Q: What does DFT-r2SCAN give for the lanthanum lutetium aluminum oxide La$_2$LuAlO$_6$ (space group C2/m)?
A: The unit cell dimension a is 9.717 angstrom, the lattice constant b is 5.616 angstrom, the length of lattice vector c is 5.674 angstrom, the ρ is 7.493 g/cm3, the average nearest-neighbor distance is 2.039 angstrom and the interaxial angle β in the conventional cell is 124.5 deg.

Task: estimate the PBE0@PBE result for zinc-blende indium phosphide (space group F$\bar{4}$3m).
Answer: calculated energy gap 1.98 eV
Measurements on it find a band gap of 1.42 eV (zincblende).

Q: What does rSCAN give for the niobium tungsten selenide Nb$_3$WSe$_8$ (space group Cmmm) (at a pressure of 6 GPa)?
A: The calculated energy gap is 0.00 eV.

Q: What does DFT-PBE give for the tantalum niobium nitride Ta$_5$NbN$_6$ (space group Cm) (at a pressure of 10 GPa)?
A: The average volume per atom is 11.2 Å3/atom.

Q: What does HSE06@PBE give for NaLiClBr (space group R3m) (-2.25% [0001] uniaxial strain)?
A: The calculated energy gap is 5.71 eV.

Task: estimate the DFT-PBE result for hafnium tin carbide MAX phase.
Answer: average volume per atom 17.5 Å3/atom

Q: What does DFT-PBE give for the calcium manganese telluride CaMnTe$_2$ (space group C2/m)?
A: The formation enthalpy is -0.82 eV per atom.

Task: estimate the DFT-r2SCAN result for Zn3Bi2 (space group Pn-3m) (on the lattice of Zn3Sb2).
Answer: calculated energy gap 0.00 eV